We ran SCAN on Ruddlesden–Popper Sr3Ti2O7 and found that its volume is 12.8 Å³/atom. Experiment gives it a volume of 12.92 Å³/atom (diffraction).
We ran MS2 on CuSe3Br [Pmna, #53] and found that its elastic constant C33 is 46.5 GPa, its elastic constant C44 is 13.5 GPa and its elastic constant C66 is 6.1 GPa.
When Sr2Si5N8 [Pmn21, #31] is calculated with AM05, the energy of formation is -1.23 eV/atom.
We ran HSEsol on AgGaTe2 [I-42d] and found that its calculated least direct gap is 1.21 eV. When AgGaTe2 (I-42d) is measured, the band gap is 1.32 eV.
When MgZn2-type ScOs2 is calculated with HSE, the energy of formation is -0.39 eV/atom.
When CoB [Pnma] is calculated with vdW-DF3-opt2, the volume is 7.7 Å³/atom. When it is measured, the volume is 7.86 Å³/atom (diffraction).
We ran HSE on berthierite (FeSb2S4) [Pnma] and found that its lattice constant a is 11.660 Å, its lattice constant b is 3.768 Å and its lattice constant c is 14.681 Å. In experiments on it, a = 11.385, b = 3.765, c = 14.147 Å (orthorhombic berthierite, Pnma setting, powder XRD, on the paper's own axes).
We ran rVV10 on hcp gadolinium and found that its bulk modulus is 38 GPa. Measurements on it find a bulk modulus of 38.3 GPa (measurement temperature between 1 and 300 K).
When B2 TiCo [Pm-3m, #221] is calculated with PBE+D3, the net moment is 0.42 μB/atom.
When γ-Ni31Si12 is calculated with revPBE+D3, the energy of formation is -0.60 eV/atom. In experiments on Ni31Si12 (P321), the formation enthalpy is -1850 kJ/mol.
We ran HISS on Zn3In2S6 [P3m1, #156] (lattice parameters and atomic positions from r2SCAN+rVV10) and found that its calculated least direct gap is 1.06 eV. Experimentally, it has a band gap of 2.8 eV (optical absorption).
When cubic perovskite potassium tantalate is calculated with B3LYP, the calculated least direct gap is 4.50 eV. In the lab, it shows a smallest direct gap of 4.15 eV (295 K, spectroscopic ellipsometry).
We ran r²SCAN0 on MgFe2O4 (magnesium ferrite) [Imma, #74] and found that its isotropic shear modulus is 91.6 GPa, its isotropic Young's modulus is 238 GPa and its isotropic Poisson's ratio is 0.301. When MgFe2O4 (alloy, Fd-3m) is measured, the shear modulus is 80.1 GPa (ultrasonics at 300 MPa).
We ran r²SCAN0 on Cs2In2(Te4O10)(TeO3)2 [P-1, #2] and found that its volume is 18.2 Å³/atom. Experimentally, it has a volume of 17.95 Å³/atom (298 K, diffraction).
When melilite-type dicalcium magnesium disilicate is calculated with optB86b-vdW, the isotropic shear modulus is 39.1 GPa, the isotropic Young's modulus is 103 GPa, the isotropic Poisson's ratio is 0.316, the elastic constant C11 is 151 GPa, the elastic constant C12 is 84.5 GPa and the elastic constant C13 is 52.5 GPa. When it is measured, the C11 is 175 GPa (295 K, piezoelectric resonance) and the C13 is 66 GPa (295 K, piezoelectric resonance).
When BiPS4 (bismuth thiophosphate) [Ibca, #73] is calculated with HSE, the calculated least direct gap is 2.47 eV.